{"compound": "tetragonal ReTa4", "space_group": "I4/m", "method": "r2SCAN", "mean atomic volume [Å3/atom]": 17.3}
{"compound": "tetragonal PbPt2Pu2", "space_group": "P4/mbm", "method": "PBEsol", "mean atomic volume [Å3/atom]": 22.0}
{"compound": "AuSn2Bi", "space_group": "P4/mmm", "method": "TM", "mean atomic volume [Å3/atom]": 24.5}
{"compound": "hexagonal N4RuTi2V", "space_group": "P-6m2", "method": "r2SCAN", "mean atomic volume [Å3/atom]": 9.5}
{"compound": "cubic C6Cs2FeMnN6", "space_group": "Fm-3m", "method": "PBEsol", "mean atomic volume [Å3/atom]": 15.2}
{"compound": "hexagonal As3InTi4", "space_group": "P63/mmc", "method": "PBEsol", "mean atomic volume [Å3/atom]": 17.8}
{"compound": "monoclinic C13H10N4Te5", "space_group": "C2", "system": "+0.75% biaxial strain in the (010) plane", "method": "PET-OMAD-S+D3(BJ) (machine-learned potential)", "remark": "doubtful: it relaxed to a cell whose proportions differ from the given one's by over 8%", "mean atomic volume [Å3/atom]": 13.8}
{"compound": "hexagonal B3Mn2", "space_group": "P63/mmc", "method": "HISS", "mean atomic volume [Å3/atom]": 7.6}
{"compound": "tetragonal Cl6Cs2HgPb", "space_group": "P4/mmm", "system": "P4/mmm order with 67% unlike pairs", "method": "PBEsol", "mean atomic volume [Å3/atom]": 32.2}
{"compound": "monoclinic Cr3Pt7", "space_group": "C2/m", "method": "PBEsol", "mean atomic volume [Å3/atom]": 14.3}
{"compound": "monoclinic C8H18N2O4", "space_group": "C2/m", "method": "PET-OMat-S+D3(BJ) (machine-learned potential)", "mean atomic volume [Å3/atom]": 8.1, "measured": "volume 8.38 Å³/atom (298 K, diffraction)"}
{"compound": "orthorhombic Co3CuNi3Pt", "space_group": "Fmmm", "method": "MACE-MPA-0 (machine-learned potential)", "mean atomic volume [Å3/atom]": 11.8}
{"compound": "rhombohedral ordered SnHgSe0.5Te1.5", "space_group": "R-3m", "method": "PET-MAD-S 1.6 (machine-learned potential)", "mean atomic volume [Å3/atom]": 29.1}
{"compound": "tetragonal SnV2", "space_group": "I4/mmm", "system": "+4.5% biaxial strain in the (001) plane", "method": "r2SCAN", "mean atomic volume [Å3/atom]": 16.4}
{"compound": "orthorhombic KLaO6Ti2", "space_group": "Amm2", "method": "MACE-MPA-0 (machine-learned potential)", "mean atomic volume [Å3/atom]": 12.2}
{"compound": "PbSiC2", "space_group": "Pmm2", "system": "at 1.5 GPa", "method": "LDA", "mean atomic volume [Å3/atom]": 14.4}
{"compound": "hexagonal cesium tribromocuprate(II)", "space_group": "P63/mmc", "method": "MACE-MPA-0 (machine-learned potential)", "mean atomic volume [Å3/atom]": 32.9, "measured": "CsCuBr3 (C2221): volume 30.98 Å³/atom (diffraction)"}
{"compound": "trigonal CHf6O2", "space_group": "P-31m", "method": "r2SCAN", "mean atomic volume [Å3/atom]": 15.6}
{"compound": "tetragonal Al2MgSnZn", "space_group": "I4mm", "method": "r2SCAN+SOC", "mean atomic volume [Å3/atom]": 20.4}
{"compound": "trigonal ordered Si0.5Sn0.5", "space_group": "P-3m1", "method": "GFN1-xTB (tight binding)", "mean atomic volume [Å3/atom]": 27.4}
{"compound": "orthorhombic Co10FeNi", "space_group": "Pmm2", "method": "PET-OMat-S (machine-learned potential)", "mean atomic volume [Å3/atom]": 10.8}
{"compound": "cubic Au4PdY", "space_group": "F-43m", "method": "WC", "mean atomic volume [Å3/atom]": 18.7}
{"compound": "MgTiAg4", "space_group": "Cmmm", "system": "+0.75% uniaxial strain along [100]", "method": "EAM (force field)", "mean atomic volume [Å3/atom]": 18.3}
{"compound": "orthorhombic O8V3W", "space_group": "Cmmm", "system": "-2% biaxial strain in the (001) plane", "method": "r2SCAN", "mean atomic volume [Å3/atom]": 10.1}